Computed values

Formula	Space group	Method	Result	experiment
rocksalt InTe	-	anisotropic Eliashberg theory in r²SCAN	Tc within anisotropic Migdal-Eliashberg theory at the r2SCAN level 3.4 K	superconducting temperature 3.51 K (by magnetisation, on a polycrystal)
Bi2GeO5	Cmc2_1	r2SCAN	average volume per atom 14.7 A^3/atom	volume 14.46 Å³/atom (diffraction)